crystal, functional, mean atomic volume [A^3/atom], experimental value
rutile-type RuO2, SevenNet-l3i5 (machine-learned potential), 10.8, volume 10.46 Å³/atom (diffraction)